DFT results

Crystal; Symmetry; System; Functional; Remark; Result; measured
Al7As5Sb2; I-4m2; P substituting for Sb, 1 in 4; DFT-HSE06; -; "calculated widest gap near the Fermi level 1.618 eV; calculated gap between filled and empty levels 1.618 eV"; -
Ga3SSe2; P3m1; substitutional P impurity at the S site (site 2 of 2), 1 out of 6; DD-RSH-CAM; -; "calculated widest gap near the Fermi level 1.329 eV; calculated gap between filled and empty levels 0.155 eV; largest spin moment on one atom 0.286 μB"; -
TlCuSe; P4/nmm; -; LC-ωPBE; doubtful; "calculated widest gap near the Fermi level 4.786 eV; calculated gap between filled and empty levels 4.786 eV"; TlCuSe (P4/nmm): band gap 0.56 eV (polycrystal, doped, Arrhenius fit of Hall carrier density)
LiO; P4_2/mnm; neutral O vacancy, simulation box of 32 atoms; DFT-r2SCAN; -; "calculated widest gap near the Fermi level 3.814 eV; calculated gap between filled and empty levels 3.814 eV"; undoped LiO (P63/mmc): optical gap 3.0 eV (powder, 295 K, UV/Vis diffuse reflectance)
chalcopyrite AgGaTe2; -; substitutional Nb impurity at the Ag site, 25% Nb-doped; DFT-HSE06; -; "calculated widest gap near the Fermi level 0.346 eV; calculated gap between filled and empty levels 0.157 eV"; undoped AgGaTe2 (I-42d): band gap 1.36 eV
Mg5O6Zn; R32; substitutional Cd impurity at the Zn site, 1 out of 4; r2SCAN0; -; "calculated widest gap near the Fermi level 5.324 eV; calculated gap between filled and empty levels 5.324 eV"; -
Bi3CsMg4; P4/mmm; -; DFT-HSE06; -; "calculated widest gap near the Fermi level 1.166 eV; calculated gap between filled and empty levels 1.166 eV"; -
Al3N8Sc5; P2/m; neutral Al antisite on the Sc site (site 3 of 4), simulation box of 32 atoms; DFT-PBEsol; -; "calculated widest gap near the Fermi level 0.451 eV; calculated gap between filled and empty levels 0.451 eV"; -
B3 OZn; -; substitutional P impurity at the O site, 1 out of 16; DFT-r2SCAN; -; "calculated widest gap near the Fermi level 0.606 eV; calculated gap between filled and empty levels 0.000 eV"; undoped OZn (zinc blende, F-43m): band gap 3.27 eV
CdSe; Fm-3m; substitutional Lu impurity at the Cd site, 1 out of 16; DFT-HSE06; -; "calculated widest gap near the Fermi level 0.347 eV; calculated gap between filled and empty levels 0.000 eV"; undoped CdSe (phase not stated): band gap 1.74 eV (direct, approximate)
CdMgS2; P-4m2; substitutional Zn impurity at the Mg site, 1 out of 8; mBJ; -; "calculated widest gap near the Fermi level 3.464 eV; calculated gap between filled and empty levels 3.464 eV"; -
Sc2In3AlN6; Pmm2; P substituting for N (site 4 of 6), 1 in 12; DFT-HSE06; -; "calculated widest gap near the Fermi level 1.140 eV; calculated gap between filled and empty levels 1.140 eV"; -
alpha-SrCN2; Pnma; Pb substituting for Sr, 1 in 8; r2SCAN-L; -; "calculated widest gap near the Fermi level 3.298 eV; calculated gap between filled and empty levels 3.298 eV"; -
Bi2MnS4; I4_1/amd; -; DD-r2SCANH; -; "calculated widest gap near the Fermi level 2.089 eV; calculated gap between filled and empty levels 2.089 eV; largest spin moment on one atom 4.281 μB"; -
Ag3C6CoN6; P-31m; neutral N antisite on the C site, simulation box of 32 atoms; DFT (LDA); doubtful; calculated widest gap near the Fermi level 0.778 eV; -
BaO16Ta6; Amm2; substitutional Ru impurity at the Ta site (site 4 of 4), 8.33% Ru-doped; DFT-PBEsol; doubtful; calculated widest gap near the Fermi level 0.915 eV; -
C3Si2Zr; Pmm2; neutral C vacancy (site 4 of 4), simulation box of 48 atoms; SCAN; -; "calculated widest gap near the Fermi level 0.208 eV; calculated gap between filled and empty levels 0.000 eV"; -
MnS4Y2; I4_1/amd; substitutional Zr impurity at the Y site, 1 out of 8; DFT (LDA); doubtful: the moment doesn't fit the electron count, so bands are partly filled on this k-mesh; "calculated widest gap near the Fermi level 0.646 eV; calculated gap between filled and empty levels 0.000 eV"; -
Al2BGaN4; I-4; substitutional Zn impurity at the Ga site, 1 out of 5; DFT-r2SCAN; -; "calculated widest gap near the Fermi level 3.561 eV; calculated gap between filled and empty levels 0.000 eV"; -
Mg2O4Si; P-3m1; substitutional In impurity at the Si site, 1 out of 6; DFT-HSE06; -; "calculated widest gap near the Fermi level 5.021 eV; calculated gap between filled and empty levels 0.720 eV; net spin moment of the cell 1 μB; largest spin moment on one atom 0.268 μB"; undoped Mg2O4Si (forsterite, Pnma): band gap 7.8 eV
BaGa4O7; C2/c; neutral O vacancy (site 2 of 4), simulation box of 24 atoms; DFT (LDA); -; "calculated widest gap near the Fermi level 2.304 eV; calculated gap between filled and empty levels 2.304 eV"; -
Ag3FrRb2Sb2; R-3m; neutral Rb antisite on the Ag site, simulation box of 32 atoms; r2SCAN+rVV10; doubtful: the cell, or its vacuum, may be too small for this result; "calculated widest gap near the Fermi level 0.331 eV; calculated gap between filled and empty levels 0.331 eV"; -
Ge7S2Te5; Cm; substitutional As impurity at the Te site (site 3 of 5), 1 out of 15; DFT-HSE06; -; "calculated widest gap near the Fermi level 0.597 eV; calculated gap between filled and empty levels 0.000 eV"; -
Cd3S4Te2Zn3; P3m1; neutral Te antisite on the S site (site 2 of 4), simulation box of 36 atoms; r2SCAN+rVV10; -; "calculated widest gap near the Fermi level 0.938 eV; calculated gap between filled and empty levels 0.938 eV"; -
O3SZn4; I-42m; substitutional As impurity at the S site, 1 out of 4; RS-DDH; -; "calculated widest gap near the Fermi level 0.308 eV; calculated gap between filled and empty levels 0.000 eV; net spin moment of the cell 1 μB; largest spin moment on one atom 0.316 μB"; -
Cd6SeTe5; P1; neutral Te vacancy (site 4 of 5), 24-atom cell; DFT-HSE06; -; "calculated widest gap near the Fermi level 1.513 eV; calculated gap between filled and empty levels 1.513 eV"; -
SrBiFeTiO6; R3; N substituting for O (next to 1 Fe and 1 Ti), 1 in 24; DFT-HSE06; not the ground state; "calculated widest gap near the Fermi level 1.464 eV; calculated gap between filled and empty levels 1.464 eV; net spin moment of the cell 19 μB; largest spin moment on one atom 4.136 μB"; -
FrAg3S2; P-3m1; Se substituting for S, 1 in 12; DFT-HSE06; -; "calculated widest gap near the Fermi level 3.014 eV; calculated gap between filled and empty levels 3.014 eV"; -
Si15Sn; Pmm2; substitutional B impurity at the Si site (site 2 of 11), 1 out of 30; DFT-HSE06; -; "calculated widest gap near the Fermi level 0.578 eV; calculated gap between filled and empty levels 0.000 eV"; -
CaF5V; C2/c; substitutional O impurity at the F site (site 3 of 3), 1 out of 20; DFT-HSE06; -; "calculated widest gap near the Fermi level 3.483 eV; calculated gap between filled and empty levels 3.483 eV; net spin moment of the cell 7 μB; largest spin moment on one atom 1.631 μB"; -
BaIn2O4; P2_1/m; substitutional Si impurity at the In site (site 1 of 2), 1 out of 8; DFT-PBEsol; -; "calculated widest gap near the Fermi level 1.839 eV; calculated gap between filled and empty levels 0.000 eV"; undoped BaIn2O4 (monoclinic, P21/c): band gap 2.8 eV (powder, diffuse reflectance)
SSe2Te3Zn6; Cm; neutral native Zn interstitial, simulation box of 24 atoms; r2SCANh; -; "calculated widest gap near the Fermi level 1.032 eV; calculated gap between filled and empty levels 1.032 eV"; -